Computed values

Within PET-MAD-S 1.6 (machine-learned potential), Sr2Hg4CdIn (R-3m) is found to have a wavenumber of the lowest-lying optical phonon at the Brillouin zone centre (negative if imaginary) of 27.78 1/cm.

ZrWO₅ (P1, no. 1) was studied in GGA-PBE, where its mean atomic volume equals 14.6 Å³/atom.

ordered Ba₀.₅Sr₀.₅ZrO₃ (Amm2, no. 38) (ε_biax = -1.5% in the (001) plane, all other strains zero) was studied in rigid-ion Morse (force field) (remark: doubtful), where its energy difference ΔE with respect to the unstrained lattice equals 9.142 meV atom⁻¹ and its direction-averaged in-plane stress σip (positive for tension) equals -6.987 GPa.

Ba₂CaTi₃O₉ (P3̄m1, no. 164) was studied in GGA-PBEsol, where its calculated direct band gap equals 1.997 eV.

Within PET-OMat-S+D3(BJ) (machine-learned potential), B20 cobalt monosilicide (P2₁3, no. 198) (-3% biaxial strain parallel to (001)) is found to have a mean atomic volume of 10.1 Å³/atom.

Within PBE+D3(BJ), TiSn₂PtS₈ (P2/m, no. 10) (under uniaxial strain of -2.25% in the [100] direction) is found to have a d_max from Pt to its first coordination shell of 2.399 Å and an avg. transverse strain εT of 0.807 %.

BiSb₃Te₆ (R3m, no. 160) (under uniaxial strain of -2.4% in the [11̄00] direction) was studied in PBE+D3(BJ), where its energy difference ΔE with respect to the unstrained lattice equals 2.961 meV atom⁻¹ and its σ (uniaxial, tension positive) equals -1.215 GPa.

BaCo₂As₂ (I4/mmm, no. 139) (+1.5% biaxial strain parallel to (001)) was studied in GGA-PBEsol, where its electronic density of states near the Fermi level (within about 0.2 eV) equals 0.863 states/eV per atom, its spin polarisation near the Fermi level equals 25.97 %, its max. atomic spin moment ms equals 0.319 Bohr magnetons, its energy difference ΔE with respect to the unstrained lattice equals 0.407 meV atom⁻¹ and its direction-averaged in-plane stress σip (positive for tension) equals 0.472 GPa.

Sn₂C₃Si₃ (Cm, no. 8) was studied in r²SCAN, where its heat of formation equals 0.49 eV atom⁻¹.

Zr₅SiN₈ (F4̄3m, no. 216) was studied in GGA-PBEsol (remark: without LO-TO splitting), where its highest-frequency Γ mode without LO–TO splitting equals 800 1/cm.

MgCd₂Zn₃O₆ (P3m1, no. 156) (ε_biax = +2% in the (0001) plane, all other strains zero) was studied in PBE+D3(BJ), where its direction-averaged hole mass mh (harmonic mean) equals 0.473 m_e.

Within GGA-PBE, zinc blende Sn₀.₅Ge₀.₅ is found to have a VRH shear modulus G of 28.70 GPa, a Hill-averaged Young's modulus of 71.20 GPa, a C11 of 73.26 GPa, a C12 of 31.97 GPa and a C44 of 35.78 GPa.

HfCo5NiGe6 (Cmm2) was studied in GGA-PBEsol, where its net spin moment equals 0.03 Bohr magnetons per atom.

ordered W₀.₇₅Mo₀.₂₅O₃ (P4/mmm, no. 123) (-1.2% biaxial strain parallel to (110)) was studied in RPBE, where its calculated direct band gap equals 0.177 eV.

Na₂CaNI (P4/mmm, no. 123) (under uniaxial strain of +3% in the [100] direction) was studied in GGA-PBE, where its energy difference ΔE with respect to the unstrained lattice equals 2.621 meV atom⁻¹ and its σ (uniaxial, tension positive) equals 1.162 GPa.

Within HSE, LuSiGeTaO₈ (I4̄m2, no. 119) is found to have a calculated direct band gap of 5.319 eV.

MgSnAs2 (P3m1) was studied in SCAN, where its mean atomic volume equals 27.7 Å³/atom.

Within GGA-PBE, Co₂NiSi₆ (I4/mmm, no. 139) (-2.4% biaxial strain parallel to (001)) (remark: without LO-TO splitting) is found to have a highest-frequency Γ mode without LO–TO splitting of 399 1/cm.

Within CHGNet 0.3.0+D3(BJ) (machine-learned potential), MgZn₅O₆ (P3m1, no. 156) (+2% biaxial strain parallel to (0001)) is found to have an energy difference ΔE with respect to the unstrained lattice of 4.961 meV atom⁻¹ and a direction-averaged in-plane stress σip (positive for tension) of 3.132 GPa.

Within r²SCAN, GaSc₅N₆ (P6̄m2, no. 187) is found to have a mean atomic volume of 13.1 Å³/atom.

cubic CaMoO₃ was studied in vdW-DF, where its mean atomic volume equals 12.8 Å³/atom. Experimentally, CaMoO3 (Pnma) has a volume of 11.84 Å³/atom (diffraction).

Na₂CoAlO₄ (C2/m, no. 12) was studied in GGA-PBEsol, where its S-wave velocity of the polycrystalline material equals 4.755 km/s and its elastic Debye temperature θD equals 743.4 K.

Within DFT-LDA, ordered Sn₀.₂₅Ge₀.₇₅Se₀.₇₅Te₀.₂₅ (Pm, no. 6) (under uniaxial strain of +0.75% in the [010] direction) is found to have a direction-averaged hole mass mh (harmonic mean) of 0.317 m_e.

silica (I4₁/amd, no. 141) was studied in BKS (force field) (remark: without LO-TO splitting), where its highest-frequency Γ mode without LO–TO splitting equals 1014 1/cm. Measurements on SiO2 (P42/mnm) find a highest zone-centre phonon of 966.2 cm⁻¹ (Raman).